Computed values

MnCoNi<sub>6</sub> (space group Pmm2, No. 25) by MACE-MPA-0 (machine-learned potential) => shear modulus (Hill average) 82.85 GPa, Young's modulus (Hill average) 216.4 GPa
Au<sub>2</sub>ZnSnSe<sub>4</sub> (space group Ama2, No. 40) by r²SCAN (remark: doubtful: it includes the strain energy of another functional's geometry) => energy relative to the I-4 order 55.52 meV/atom
InAlPSb (space group R3m, No. 160), +4.5% biaxial strain in the (0001) plane by PBE => lattice constant a 4.451 Å, lattice constant c 20.82 Å, density 4.108 g/cm³, mean distance to the nearest neighbour 2.620 Å, shortest distance from P to its first shell of neighbours 2.584 Å, longest distance from P to its first shell of neighbours 2.636 Å
La<sub>2</sub>ScTiO<sub>6</sub> (space group P4/mmm, No. 123), at 6 GPa by r²SCAN => density of states within about 0.2 eV of the Fermi level 0.357 states/eV per atom, spin polarisation near the Fermi level 55.56 %
TiPtSe2Te2 (space group Pm) by PBE (remark: doubtful) => density of states within about 0.2 eV of the Fermi level 0.201 states/eV per atom
ReTe<sub>2</sub> (space group R3m, No. 160) by LDA (remark: doubtful: it includes the strain energy of another functional's geometry) => formation energy 0.2 eV per atom
AgCuNiSn (space group Pmm2) by PBEsol => lattice constant a 4.045 Å, lattice constant b 4.087 Å, lattice constant c 7.159 Å, density 9.788 g/cm³, mean distance to the nearest neighbour 2.625 Å
MgZn<sub>3</sub>Se<sub>4</sub> (space group Pm-3m, No. 221) by SevenNet-0 (machine-learned potential) => shear modulus (Hill average) 31.17 GPa, Young's modulus (Hill average) 81.17 GPa, elastic constant C11 102.9 GPa, elastic constant C12 50.95 GPa, elastic constant C44 35.22 GPa, Poisson's ratio (Hill average) 0.302
SnGe<sub>3</sub>S<sub>2</sub>Se<sub>2</sub> (space group Pm, No. 6), +2.4% biaxial strain in the (001) plane by optB88-vdW => calculated smallest direct gap 1.179 eV
HfTe<sub>5</sub> (space group Cmcm, No. 63), +1% biaxial strain in the (010) plane by SevenNet-0+D3(BJ) (machine-learned potential) => energy relative to the unstrained cell 1.333 meV/atom, mean in-plane stress, positive in tension 0.661 GPa
Si<sub>5</sub>GeN<sub>8</sub> (space group Cc, No. 9), +1% biaxial strain in the (001) plane by GFN1-xTB (tight binding) => hole mass (harmonic mean over directions) 2.437 m_e, energy relative to the unstrained cell 2.338 meV/atom, mean in-plane stress, positive in tension 3.275 GPa
Sn<sub>2</sub>S<sub>3</sub>Se (space group Ima2, No. 46), +1% biaxial strain in the (001) plane by PBEsol => longest distance from Sn to its first shell of neighbours 2.703 Å, strain normal to the (001) plane -0.456 %
CuGe<sub>2</sub> (space group I4/mcm, No. 140), started as Fmmm by AM05 => calculated band gap 0.0 eV
RbZrFeAs<sub>2</sub> (space group I-4m2, No. 119), spins ferromagnetic by PBEsol => magnetic moment 0.6 μB per atom
LaSbRu<sub>2</sub>O<sub>6</sub> (space group R32, No. 155) by PBEsol => density 7.849 g/cm³, mean distance to the nearest neighbour 2.080 Å, lattice constant a 5.706 Å, lattice constant c 12.58 Å, mean distance from the Ru site to its 6 nearest neighbours 2.032 Å
Ba<sub>4</sub>Mg<sub>3</sub>Fe<sub>2</sub>As<sub>6</sub> (space group Cmcm, No. 63) by PBE => formation energy -0.7 eV per atom
CdGeP<sub>2</sub> (space group R3m, No. 160) by PBE+D3(BJ) => calculated band gap 0.0 eV; vs observed: CdGeP2 (chalcopyrite, I-42d): band gap 1.72 eV (300 K, direct, undoped)
Zr<sub>4</sub>Ir<sub>7</sub>Co (space group C2/m, No. 12) by PBEsol => volume 16 Å³ per atom
zinc-blende CdTe (space group F-43m) by HSE06 => calculated band gap 1.4 eV; vs observed: band gap 1.49 eV (zincblende, single crystal, spectroscopic ellipsometry)
NiCu<sub>3</sub>Al<sub>4</sub> (space group P4/mmm, No. 123) by PET-OMat-S (machine-learned potential) => formation energy -0.3 eV per atom
CoWP (space group Pnma, No. 62), +3% biaxial strain in the (001) plane, other dimensions held by PBE => density of states within about 0.4 eV of the Fermi level 0.646 states/eV per atom, energy relative to the unstrained cell 37.22 meV/atom, mean in-plane stress, positive in tension 15.25 GPa
Na<sub>2</sub>SbNbO<sub>6</sub> (space group R-3, No. 148) by r²SCAN+rVV10 => volume 12 Å³ per atom
Ti6Ni16Ge7 (space group Fm-3m) by PBE => magnetic moment 0.0 μB per atom
In<sub>3</sub>GaSe<sub>4</sub> (space group P3m1, No. 156), -1% biaxial strain in the (11-20) plane by MACE-MPA-0+D3(BJ) (machine-learned potential) => energy relative to the unstrained cell 1.105 meV/atom, mean in-plane stress, positive in tension -0.624 GPa
Ga<sub>2</sub>AlSbAs<sub>2</sub> (space group Cm, No. 8), -1% biaxial strain in the (001) plane by PET-MAD-S 1.6 (machine-learned potential) => volume 24 Å³ per atom
Te (space group Pm-3m, No. 221), at 1.5 GPa by LDA+SOC => density of states within about 0.2 eV of the Fermi level 0.554 states/eV per atom
ZrMoO<sub>5</sub> (space group Pm, No. 6), +2% biaxial strain in the (010) plane, other dimensions held by PBE0@PBE => calculated band gap 3.2 eV
Hg3SSeTe (space group Imm2) by PBE => density of states within about 0.2 eV of the Fermi level 0.450 states/eV per atom
SnSi<sub>2</sub> (space group P6/mmm, No. 191) by r²SCAN+D3(BJ) => formation energy 0.5 eV per atom
CaPb<sub>9</sub>Co<sub>2</sub> (space group P6/mmm, No. 191) by PET-OMat-S (machine-learned potential) => elastic constant C44 12.55 GPa, Poisson's ratio (Hill average) 0.400, longitudinal speed of sound in a polycrystal 2.348 km/s, transverse speed of sound in a polycrystal 0.958 km/s, elastic Debye temperature 104.7 K
NiAl<sub>7</sub> (space group I4/mmm, No. 139), +2.4% biaxial strain in the (001) plane by PBEsol => volume 16 Å³ per atom
Mg<sub>3</sub>CdO<sub>4</sub> (space group C2/m, No. 12) by PBE => volume 11 Å³ per atom